Computed values

Within hybrid DFT (HSE06), cubic Ca$_{8}$Co in Fm-3m is found to have a calculated bandgap energy of 0.00 eV.
Within hybrid DFT (HSE06), A15 SnTa$_{3}$ (at 2 GPa) is found to have a calculated bandgap energy of 0.00 eV. In the lab, SnTa3 (A15, Pm-3n) at ambient pressure shows a band gap of 0 eV (a metal, no gap).
orthorhombic BrCN in Pmmn (biaxially strained by -1.6% in the (010) plane) was studied in HLE17, where its calculated bandgap energy equals 5.60 eV.
tetragonal FeIn$_{2}$S$_{4}$ in I-4 (biaxially strained by -1% in the (110) plane) was studied in PBEsol+DMFT, where its calculated bandgap energy equals 0.78 eV. Experimentally, unstrained FeIn2S4 (alloy, Fd-3m) has a band gap of 1.38 eV (300 K, optical transmission).
PoBiBr in P3m1 was studied in vdW-DF-cx, where its calculated bandgap energy equals 0.67 eV.
Within MS2, Na3GaI4 in I4/mmm (+1.5% uniaxial strain along [110]) is found to have a calculated bandgap energy of 2.33 eV.
Sr3Bi2O4Te2 in R-3m was studied in HSE06+D3(BJ), where its calculated bandgap energy equals 1.32 eV.
Within r2SCAN+D3(BJ)-ATM+SOC, tetragonal Pt$_{2}$Si in I4/mmm (biaxially strained by +1.2% in the (100) plane) is found to have a calculated bandgap energy of 0.00 eV.
Within r2SCAN+D4, SrCaF4 in P4/mmm is found to have a calculated bandgap energy of 7.55 eV.
AgF2H in R-3m (+2% biaxial strain in the (0001) plane, other dimensions held) was studied in rSCAN, where its calculated bandgap energy equals 1.97 eV.
Within PBEsol+DMFT, tetragonal CoTa$_{8}$ in I4/mmm (-3% (001) biaxial strain, out-of-plane dimension fixed) is found to have a calculated bandgap energy of 0.00 eV.
Within hybrid DFT (HSE06), orthorhombic Fe$_{6}$In$_{2}$Pb$_{3}$Sn in Imm2 (at 9 GPa) (remark: not the ground state) is found to have a calculated bandgap energy of 0.00 eV.
Within MGGAC, Sn4SSe2Te in I-4m2 (on the lattice of Pb4SSe2Te) is found to have a calculated bandgap energy of 0.00 eV.
Within LAK, NiAg2CuIn2 in P3m1 (-4.5% biaxial strain in the (0001) plane) is found to have a calculated bandgap energy of 0.00 eV.
Within hybrid DFT (HSE06), MgHfNi4 in F-43m is found to have a calculated bandgap energy of 0.00 eV.
Cr4ZrSe8 in P-3m1 (spins alternating (10-10) planes) was studied in hybrid DFT (HSE06), where its calculated bandgap energy equals 0.00 eV.
tetragonal CSe$_{2}$ in P4$_{2}$/mnm (at 0.5 GPa) was studied in r2SCAN+rVV10, where its calculated bandgap energy equals 2.23 eV.
Within hybrid DFT (HSE06), tetragonal Ni$_{4}$Pd$_{2}$WZn in P-4m2 is found to have a calculated bandgap energy of 0.00 eV.
Within LC-ωPBE, orthorhombic Ag$_{2}$GeS$_{3}$ in Cmc2$_{1}$ (under uniaxial strain of -3.6% in the [010] direction, other dimensions fixed) is found to have a calculated bandgap energy of 6.94 eV. As measured, unstrained Ag2GeS3 (Cmc21) has a band gap of 1.98 eV (optical absorption edge).
Ba4Zn6TlCdSn8 in I-42m was studied in hybrid DFT (HSE06), where its calculated bandgap energy equals 0.00 eV.
BaSrPb2S4 in P2/m (on the lattice of BaSrPb2Se4) was studied in hybrid DFT (HSE06), where its calculated bandgap energy equals 2.46 eV.
In5Ga3Se7S in P3m1 (+2.4% biaxial strain in the (0001) plane) was studied in HSE06+D3, where its calculated bandgap energy equals 0.89 eV.
Within hybrid DFT (HSE06), Sr2NF in Fd-3m is found to have a calculated bandgap energy of 2.47 eV.
Within PBEsol+DMFT, orthorhombic Co$_{2}$LiZr$_{2}$ in Immm is found to have a calculated bandgap energy of 0.00 eV.